Si2C6H18S (C2/c): theory against experiment

Volume. Experiment gives 10.43 Å³/atom (100 K, diffraction). Calculations give 10.93 Å³/atom with DFT (r2SCAN), 9.726 Å³/atom with rVV10, 9.729 Å³/atom with PET-MAD-S 1.6+D3(BJ) (machine-learned potential), 9.791 Å³/atom with r²SCAN+D3(BJ), 9.84 Å³/atom with r²SCAN+rVV10 and 9.982 Å³/atom with HSE06+D3.